hexagonal neodymium hydroxide, (21-30) face by r²SCAN → surface energy 0.47 J/m2
NbMgYCaO6 in P2_1, monoclinic by r²SCAN → net magnetic moment 0.00 μB/atom
SrAl12Sb6Se10 in I-43m by r²SCAN+rVV10 → shear modulus 23 GPa, Young's modulus 60 GPa
FeBaSi3O9 in Ama2, orthorhombic by r²SCAN+U → formation energy -2.77 eV/atom
Hf3N4 in R-3m by r²SCAN → calculated least direct gap 1.92 eV; vs expt.: Hf3N4 (I-43d): band gap = 2.05 eV (soft X-ray absorption and emission spectroscopy)
Ta3AgLa12O28 in P2/m, monoclinic by r²SCANh → volume 14.8 Å³/atom
Ti15TeO32 in Fmm2, orthorhombic by r²SCANh → net magnetic moment 0.00 μB/atom
Ga2Cu2Pt3 in Ibam, orthorhombic by r²SCAN → density 13.93 g/cm³, energy above competing phases 72 meV/atom, cohesive energy 4.79 eV/atom, states at Fermi level 0.34 per eV per atom
In5Te in Cm by r²SCAN → volume 29.2 Å³/atom
ordered Cs0.5K0.5Se in Pmc2_1, orthorhombic, (010) face by r²SCAN+rVV10 → semilocal ionisation energy 2.50 eV, semilocal electron affinity 0.98 eV
TiV2Tc2Co in Cmmm by r²SCAN → largest atomic moment 1.40 μB, magnetisation 0.16 T, size of the spin polarisation at Fermi level 62 %, lead of parallel spins over the best other order 21 meV per magnetic atom
WTiN2 in Imm2, orthorhombic by r²SCAN → bulk modulus 354 GPa